Computed values

We ran AM05 on trigonal BaHfN2O8 [P-3m1] and found that its calculated minimum direct band gap is 3.020 eV.
We ran r2SCAN+D3(BJ) on cubic Ne [Fm-3m] and found that its calculated minimum direct band gap is 13.25 eV. Experimentally, Ne (Fm-3m) has a band gap of 21.58 eV (at an unstated temperature, by optical transmission, on a film).
When monoclinic C8H8N4O2 [P21/c] (pressure: 2 GPa) is calculated with DD-RSH-CAM, the calculated minimum direct band gap is 7.313 eV.
When a sheet of Na2BrI is calculated with MS2, the calculated minimum direct band gap is 4.702 eV.
When orthorhombic ZnCd7SeTe7 [Pmm2] is calculated with M06, the calculated minimum direct band gap is 1.688 eV.
When In4SeS3 [Cm] is calculated with HSE06+D3(BJ), the calculated minimum direct band gap is 1.406 eV.
When Pt2AsN3 [P21] is calculated with HSE06, the calculated minimum direct band gap is 0.977 eV.
We ran HSE06 on monoclinic Mg4CdZnS6 [P2/m] (pressure: 8 GPa) and found that its calculated minimum direct band gap is 2.903 eV and its direction-averaged hole mass m_h (harmonic mean) is 0.700 m₀.
When K2Al2Se3S [Pm] is calculated with TPSSh, the calculated minimum direct band gap is 4.040 eV and the median ħω of optical transitions is 7.436 eV.
We ran HSE06 on monoclinic PbTeO3 [P21/c] and found that its calculated minimum direct band gap is 3.897 eV.
When monoclinic In2Ga3P4As [Cm] (+2% strain along [100], no Poisson relaxation) is calculated with HSE06, the calculated minimum direct band gap is 1.480 eV, the energy relative to the unstrained structure is 3.893 meV atom⁻¹ and the uniaxial tensile stress (negative in compression) is 2.943 GPa.
When orthorhombic GaAl5As6 [Pmm2] (biaxially strained by +1.2% in the (001) plane) is calculated with LDA, the calculated minimum direct band gap is 1.178 eV.
We ran GW (G₀W₀@HSE06) on hexagonal N [P63/mmc] and found that its calculated minimum direct band gap is 14.08 eV. In the lab, N2 (Pa-3) shows an optical gap of 8.5 eV (film, 6 K, VUV absorption).
We ran CAM-B3LYP on C9H7As3 [P-1] (at 1 GPa) and found that its calculated minimum direct band gap is 3.915 eV.
We ran HSE06+D3 on monoclinic Hf2TiS4Se2 [Cm] (biaxially strained by +1% in the (001) plane) and found that its calculated minimum direct band gap is 1.215 eV, its energy relative to the unstrained structure is 1.955 meV atom⁻¹ and its half-trace of the in-plane stress tensor (compression negative) is 1.560 GPa.
We ran HSE06 on rhombohedral K3RbZnP2 [R3m] and found that its calculated minimum direct band gap is 1.645 eV.